SevenNet-0+D3(BJ) (machine-learned potential) run on CdInSbTe in R3m, #160 finished: elastic constant C44 = 7.39 GPa, Poisson's ratio (Hill average) = 0.400, longitudinal speed of sound in a polycrystal = 3.031 km/s, transverse speed of sound in a polycrystal = 1.239 km/s, elastic Debye temperature = 127.5 K
r2SCAN meta-GGA run on SrIrFe in Imma finished: magnetic moment = 0.94 μB/atom
PET-OMat-S (machine-learned potential) run on NbCrW in P-4m2, #115 finished: elastic constant C44 = 70.96 GPa, Poisson's ratio (Hill average) = 0.366, longitudinal speed of sound in a polycrystal = 5.240 km/s, transverse speed of sound in a polycrystal = 2.408 km/s, elastic Debye temperature = 321.3 K
PET-MAD-S 1.6 (machine-learned potential) run on TaIrSi in Pnma, #62 finished: shear modulus (Hill average) = 102.0 GPa, Young's modulus (Hill average) = 266.3 GPa, Poisson's ratio (Hill average) = 0.305, longitudinal speed of sound in a polycrystal = 4.885 km/s, transverse speed of sound in a polycrystal = 2.589 km/s, elastic Debye temperature = 352.6 K
DFT-LDA run on CaPtO₃ in Cmcm, #63, under +1.5% shear between [100] and [010] (remark: doubtful) finished: hole mass (harmonic mean over directions) = 1.929 m_e
TPSS run on MoPt₄ in I4/m, #87, (001)-plane biaxial strain: +2.4% finished: density of states within about 0.2 eV of the Fermi level = 0.916 states/eV per atom
HSE06 hybrid DFT run on Tl2SeCl4Br2 in I4/mmm, +3% biaxial strain in the (001) plane, other dimensions held finished: calculated smallest direct gap = 3.278 eV, hole mass (harmonic mean over directions) = 1.694 m_e, energy relative to the unstrained cell = 3.759 meV/atom, mean in-plane stress, positive in tension = 0.720 GPa
PBEsol+SOC run on HfV₂Se₆ in C2/m, #12 finished: magnetic moment = 0.24 μB/atom
HSE06 hybrid DFT run on MgY2SnO6 in P-6m2 finished: formation energy = -2.88 eV/atom
MEAM (force field) run on Mn₂FeCo in Amm2, #38 finished: volume = 11.9 Å³/atom
HISS run on ZrPt₂Ni in I4/mmm, #139 finished: lowest optical phonon at the zone centre (negative if imaginary) = 111.9 cm⁻¹
PET-OMat-S (machine-learned potential) run on CaLa₂RhO₆ in R-3, #148, (0001)-plane biaxial strain: -2.25% finished: volume = 13.6 Å³/atom
r2SCAN meta-GGA run on LaRuCrSi₂ in I-4m2, #119 finished: transverse speed of sound in a polycrystal = 3.308 km/s, elastic Debye temperature = 416.8 K
AM05 run on ordered Ge₀.₅Si₀.₅O₂ in P-42₁m, #113, (001)-plane biaxial strain: +0.8% finished: hole mass (harmonic mean over directions) = 1.297 m_e
BLYP run on Cu₃FeS₄ in I-42m, #121 finished: density of states within about 0.2 eV of the Fermi level = 0.595 states/eV per atom, spin polarisation near the Fermi level = 20.55 %, largest spin moment on one atom = 2.293 μB
r2SCAN meta-GGA run on CuBeSe₂ in I-42d, #122 finished: volume = 18.7 Å³/atom
PBEsol+D3(BJ) run on ordered Mg₀.₅Cd₀.₅S in P3m1, #156, (10-10)-plane biaxial strain: -1% finished: hole mass (harmonic mean over directions) = 0.507 m_e
HSE06 hybrid DFT run on WRuCu in I4mm finished: density of states within about 0.2 eV of the Fermi level = 0.521 states/eV per atom, mean Fermi velocity = 3.660 10⁵ m/s
r2SCAN meta-GGA run on MgPtGa in P-6m2, #187 finished: volume = 16.3 Å³/atom
HSE06 hybrid DFT run on corundum-type Mg4Ta2O9 in P-3c1, +1.5% biaxial strain in the (0001) plane finished: lattice constant a = 5.231 Å, lattice constant c = 13.91 Å, density = 6.078 g/cm³, mean distance to the nearest neighbour = 1.979 Å, shortest distance from Ta to its first shell of neighbours = 1.905 Å, longest distance from Ta to its first shell of neighbours = 2.117 Å [measured: unstrained Mg4Ta2O9 (Nb2Mn4O9 type, P-3c1): a = 5.17, c = 14.143 Å]
PET-OMAD-S (machine-learned potential) run on Mg₆ZnAl in P4/mmm, #123 finished: lowest optical phonon at the zone centre (negative if imaginary) = 90.51 cm⁻¹
DFT (PBEsol) run on ordered CdS₀.₂₅Se₀.₅Te₀.₂₅ in P-4m2, #115 finished: elastic constant C33 = 61.17 GPa, elastic constant C44 = 20.92 GPa, Poisson's ratio (Hill average) = 0.366, longitudinal speed of sound in a polycrystal = 3.591 km/s, transverse speed of sound in a polycrystal = 1.650 km/s, elastic Debye temperature = 180.7 K
HSE12s run on Ta3Mn5Co3Zn in P3m1 finished: magnetic moment = 1.63 μB/atom
r2SCAN meta-GGA run on PbTaNO2 in P4mm finished: calculated smallest direct gap = 2.351 eV
optPBE-vdW run on LiTiIrSn in F-43m (remark: without LO-TO splitting) finished: highest zone-center phonon = 387 cm-1
MEAM (force field) run on TiNiAl₄ in I2₁2₁2₁, #24 finished: highest zone-centre vibration of the computed cell = 432.0 cm⁻¹, energy relative to the F222 order = -59.95 meV/atom
DFT (PBEsol) run on MnNbCo4 in F-43m finished: density of states within about 0.2 eV of the Fermi level = 1.133 states/eV per atom, spin polarisation near the Fermi level = -45.36 %, largest spin moment on one atom = 3.229 μB
MS0 run on PbHg2S3 in P3m1 finished: volume = 28.9 Å³/atom
DFT-LDA run on Pt3Cu5 in Cmmm (remark: doubtful: it includes the strain energy of another functional's geometry) finished: formation energy = -0.08 eV/atom
r2SCAN meta-GGA run on Mn3WO6 in R-3, -1.5% uniaxial strain along [11-20] (remark: not the ground state) finished: volume = 11.8 Å³/atom [measured: unstrained Mn3WO6 (R-3): volume = 11.96 Å³/atom (diffraction)]
DFT (PBEsol) run on Pt2Cu3Al5 in P4/mmm, +3.6% uniaxial strain along [110] finished: density of states within about 0.2 eV of the Fermi level = 0.283 states/eV per atom, energy relative to the unstrained cell = 5.492 meV/atom, uniaxial stress, positive in tension = 3.927 GPa
OFR2 run on ZrVSe₄ in P2/m, #10 finished: density of states within about 0.2 eV of the Fermi level = 0.428 states/eV per atom, spin polarisation near the Fermi level = 71.52 %, largest spin moment on one atom = 1.329 μB